| Formula | Symmetry | Case | Functional | Remark | Highest-frequency Γ mode without LO–TO splitting [1/cm] | measured |
|---|---|---|---|---|---|---|
| GaIn₃Se₄ | P3m1, No. 156 | - | PBE+D3(BJ) | without LO-TO splitting | 257 | - |
| CaZrO3 | R-3 | - | MACE-MPA-0+D3(BJ) (machine-learned potential) | without LO-TO splitting | 627 | - |
| MoRuV₂ | Fm3̄m, No. 225 | - | r2SCAN | without LO-TO splitting | 255 | - |
| In₂NP | P4̄m2, No. 115 | - | PBE | without LO-TO splitting | 417 | - |
| BaSi₂ (barium silicide) | P4₁32, No. 213 | at the lattice parameters of SrSi₂ | PBEsol | without LO-TO splitting | 424 | BaSi2 (orthorhombic, Pnma): highest zone-centre phonon = 486 cm⁻¹ (film, Raman microscopy) |
| C₂PtRb₂ | P3̄m1, No. 164 | at the lattice parameters of K₂PtC₂ | PBEsol | without LO-TO splitting | 1823 | unstrained C2PtRb2 (P-3m1): highest zone-centre phonon = 1833 cm⁻¹ (powder, Raman) |
| GaN₈Sc₅Y₂ | C222, No. 21 | - | PET-OMat-S (machine-learned potential) | without LO-TO splitting | 670 | - |
| NbSe₂ (niobium(IV) selenide) | P3̄m1, No. 164 | at the lattice parameters of NbS₂ | PBE+D3(BJ) | without LO-TO splitting | 332 | - |
| ScInN2 | P3m1 | -1% biaxial strain in the (0001) plane | PBEsol | without LO-TO splitting | 570 | - |
| WC-type vanadium mononitride | P6̄m2, No. 187 | - | PBE | without LO-TO splitting | 584 | - |
| GeS₄Sb₂ | I4̄m2, No. 119 | - | LDA | without LO-TO splitting | 231 | - |
| Al₄AsSb₃ | Amm2, No. 38 | (001) biaxial strain, ε = +0.8% | PET-OMAD-S (machine-learned potential) | without LO-TO splitting | 345 | - |
| HfO₈SiTi₂ | Pmm2, No. 25 | - | PBEsol | without LO-TO splitting | 822 | - |
| BiSbTe₃ | - | two-dimensional crystal, biaxially strained in plane by -3% | PBEsol | without LO-TO splitting | 183 | - |
| TaSi₂ (tantalum disilicide) | I4/mmm, No. 139 | - | PET-OMAD-S (machine-learned potential) | without LO-TO splitting | 337 | - |
| GeSi₅Ta₃ | Cm, No. 8 | - | PET-OMat-S (machine-learned potential) | without LO-TO splitting | 338 | - |